First-principles data

[r2SCAN+rVV10] K2Cu2GeS4 (P2/c): volume = 21 Å³/atom
[PBE] AgGaSSe (P21/c): density = 4.92 g/cm³, cohesive energy = 3.11 eV/atom
[r2SCAN] Na8S9Ta2 (P-1): volume = 27 Å³/atom
[r2SCAN+rVV10] K2PtSb2 (Cmcm): formation energy = -0.5 eV/atom
[LDA] chalcopyrite silver indium telluride, compare: elements: volume in LDA = 31.88 Å³ per atom, formation energy in LDA = -0.205 eV per atom [lab value: volume = 33.02 Å³/atom (diffraction), formation enthalpy = -115.1 kJ/mol (powder, 298 K, solid-state EMF at 420-489 K)]
[r2SCANh] BiNOTh2 (P42/mmc): volume = 22 Å³/atom
[r2SCAN] LiCrS (F-43m): magnetic moment = 0.0 μB/atom
[r2SCAN+U] La3NiO8SrZn (Cm): magnetic moment = 0.0 μB/atom
[r2SCAN+rVV10] As2Cu5GaMn2 (I4/mmm): density = 7.93 g/cm³, energy above competing phases = 37 meV/atom, cohesive energy = 3.87 eV/atom, states at Fermi level = 0.18 per eV per atom
[HSE06] Pt2AlIBr6 (P-1): calculated least direct gap = 2.22 eV
[an optimally tuned hybrid (PBE-based)] CuNaTe (I4mm): tuned share of exact exchange at short range = 34.1 %, spread of the Wannier function that it's tuned on = 3.35 Å²
[r2SCAN+U] MnSO4 (manganese sulfate) (C2221): density = 3.21 g/cm³, energy above competing phases = 60 meV/atom [lab value: MnSO4 (α, Cmcm): density = 3.47 g/cm³ (X-ray density, from lattice constants)]